ordered GaSe0.5S0.5 (space group P6_3mc, No. 186) by PBEsol+D3 → volume 22.4 Å³/atom
alpha-quartz germanium dioxide (space group P3_221, No. 154), (0001) plane strained biaxially by +2% by LAK → calculated band gap 3.90 eV; vs expt.: unstrained GeO2 (hexagonal, quartz type, P3121): band gap 6.6 eV
zinc-blende GaAs (space group F-43m) by DFT (PBE) → formation energy -0.35 eV/atom; vs expt.: formation enthalpy -17.7 kcal/mol (298 K)
PbZrBa2O6 (space group P4/mmm, No. 123), (110) plane strained biaxially by +1% by DFT (PBE) (remark: doubtful) → hole mass (harmonic mean over directions) 1.210 m_e
silica (space group P6_222, No. 180) by rSCAN (remark: doubtful: it includes the strain energy of another functional's geometry) → energy relative to the P3121 structure 10.21 meV/atom
ordered Hf0.25Ti0.75O2 (space group Immm, No. 71) by DFT (PBE) → volume 11.2 Å³/atom
ZrSi2O6 (space group C222, No. 21), sheared by +1.5% between the [001] and [100] axes by rigid-ion Morse (force field) → energy relative to the unstrained cell 0.085 meV/atom, shear stress 0.108 GPa
Pb8HgAu (space group C222, No. 21) by vdW-DF-cx (remark: doubtful) → density of states at the Fermi level 0.388 states/eV per atom
cubic BaZrO3 (space group Pm-3m), started as P4mm by rigid-ion Morse (force field) → energy relative to the P63/mmc structure -95.05 meV/atom
ordered Sn0.75Ge0.25O2 (space group C2/m, No. 12), under uniaxial strain of -2.4% in the [010] direction by DFT (PBE) → hole mass (harmonic mean over directions) 1.484 m_e
Ga3PAs2 (space group P3m1, No. 156) by DFT (PBE) → mean electron effective mass 0.03 m_e
Ruddlesden-Popper Sr2TiO4 (space group I4/mmm) by LAK → calculated smallest direct gap 2.748 eV
wurtzite indium phosphide (space group P6_3mc, No. 186) by DFT (LDA) → volume 25.1 Å³/atom; vs expt.: InP (F-43m): volume 25.41 Å³/atom (diffraction)
VMn3Cu2O8 (space group R-3m, No. 166) by PET-OMat-S (machine-learned potential) → lowest optical phonon at the zone centre (negative if imaginary) -292.5 cm⁻¹
δ-WN (space group P-6m2), +1.5% biaxial strain in the (0001) plane by DFT (PBEsol) → calculated band gap 0.00 eV
SnSSe (space group C2/m, No. 12), under uniaxial strain of +0.5% in the [010] direction by PBE+D3(BJ) (remark: doubtful) → hole mass (harmonic mean over directions) 0.743 m_e